DFT results

## zinc aluminum selenide (ZnAl₂Se₄) [P4̄2m]
DFT (r2SCAN) results
calculated bandgap: 2.66 eV
measured: ZnAl2Se4 (I-4): band gap = 3.52 eV (13 K, optical energy gap)

## Sc₂CrN₃ [C2/m]
optPBE-vdW results
calculated bandgap: 0.00 eV

## Sr₂N₂Cl [C2/c]
SG4 results
calculated bandgap: 0.00 eV

## Mn2FeRu [Pmm2], at 4 GPa
OFR2 results
calculated bandgap: 0.00 eV

## BaIBr [Pnma]
hybrid DFT (HSE06) results
calculated bandgap: 4.50 eV
measured: optical gap = 5.3 eV (78 K)

## MoSi2-type Au₂Al, (001) in-plane biaxial strain of +1%
hybrid DFT (HSE06) results
calculated bandgap: 0.00 eV
measured: unstrained Au2Al (phase not stated): band gap = 0 eV (metallic, no gap)

## LuSc2InN4 [Pmmm]
hybrid DFT (HSE06) results
calculated bandgap: 1.67 eV

## P₂Se [P2₁/m]
Hartree-Fock results
calculated bandgap: 5.16 eV

## HfSnS₄ [P3̄m1]
r2SCAN+D3(BJ) results
calculated bandgap: 1.40 eV

## InGa₂SbAs₄ [Pmm2], at the lattice parameters of InGa₂AlAs₄
DFT (r2SCAN) results
calculated bandgap: 0.00 eV

## antimony(III) oxide (Sb₂O₃) [P2₁/c]
hybrid DFT (HSE06) results
calculated bandgap: 3.32 eV
measured: Sb2O3 (phase not stated): band gap = 4.2 eV

## SrAuAs [P6₃/mmc]
HISS results
calculated bandgap: 0.00 eV

## Ag₃Hg₂In₃Te₈ [P4̄]
DFT (LDA) results
calculated bandgap: 0.00 eV

## In₃Ga₂AlP₆ [C222]
PBEsol+D3 results
calculated bandgap: 1.11 eV

## Cd₂Zn₄SOTe₄ [C2]
evGW0@r2SCAN results
calculated bandgap: 1.09 eV

## Mg4ZnS5 [R3m], on the lattice of Mg4ZnSe5
DFT (PBEsol) results
calculated bandgap: 2.05 eV

## Pb₄Bi [P3̄m1]
hybrid DFT (HSE06) results
calculated bandgap: 0.00 eV

## Mg₃NBi [Pm3̄m], 20 GPa
hybrid DFT (HSE06) results
calculated bandgap: 1.62 eV

## CaSeO4 [I41/amd]
evGW@r2SCAN results
calculated bandgap: 8.12 eV

## AlBN₂ [P4̄m2]
DFT (r2SCAN) results
calculated bandgap: 3.22 eV

## Cs₂KZrOF₅ [I4mm]
RS-DDH results
calculated bandgap: 8.88 eV

## Cs₂SeSO₅ [P1]
GW (G₀W₀@HSE06) results
calculated bandgap: 7.10 eV

## HfNbV₂C₄ [Pmm2]
r2SCAN+SOC results
calculated bandgap: 0.00 eV

## Ni2AuCd [P4/mmm], -1% uniaxial strain along [100]
r2SCAN+SOC results
calculated bandgap: 0.00 eV